According to r²SCAN+rVV10, B2TeF6 (#5) has a net magnetic moment of 0.00 μB/atom.
Experiment gives Bi2Ga4O9 (Pbam) a band gap of 2.75 eV (powder). At the G0W0 with spin-orbit coupling level, mullite-type Bi2Ga4O9 shows a theoretical band gap of 4.62 eV.
According to r²SCAN, Ra3Ba13O16 (#229) has a bulk modulus of 74 GPa.
According to HSE06, Sr3As2O4F4 (#14) has a theoretical band gap of 5.25 eV.